Calculated properties

trigonal Al$_{2}$Os$_{2}$FeHf (space group P-3m1, trigonal) | r²SCAN | volume: 14.6 Å³/atom
ZnScAlO4 (space group R3m) | r²SCAN | volume: 10.8 Å³/atom
cubic Zn$_{4}$La$_{3}$Ba (space group Im-3m, cubic) | r²SCAN | volume: 27.9 Å³/atom
rhombohedral Bi$_{2}$ThLi$_{4}$Te (space group R-3m, rhombohedral) | r2SCAN+rVV10 | volume: 26.2 Å³/atom
monoclinic Hf$_{3}$Ca$_{8}$GeO$_{16}$ (space group P2$_{1}$/m, monoclinic) | HSEsol | volume: 12.7 Å³/atom
triclinic Mo$_{6}$Y$_{11}$Ba$_{18}$SbO$_{54}$ (space group P-1, triclinic) | r²SCAN | volume: 15.2 Å³/atom
GaNbWO6 (space group Cc) | r2SCAN+U | volume: 15.9 Å³/atom
hexagonal VTa$_{2}$N$_{3}$ (space group P-62m, hexagonal) | r²SCAN | volume: 10.8 Å³/atom
monoclinic HgCu$_{2}$SiTe$_{2}$S$_{2}$ (space group C2, monoclinic) | r²SCAN | volume: 23.3 Å³/atom
tetragonal NbS (space group P4/nmm, tetragonal) | r2SCAN+rVV10 | volume: 15.8 Å³/atom; vs measured: NbS (P-6m2): volume 15.55 Å³/atom (diffraction)
NiSnGe2As4 (space group I-42m) | HSE06+D3 | volume: 22.2 Å³/atom
monoclinic ReWVNb$_{3}$B$_{4}$ (space group Pm, monoclinic) | r²SCAN | volume: 11.7 Å³/atom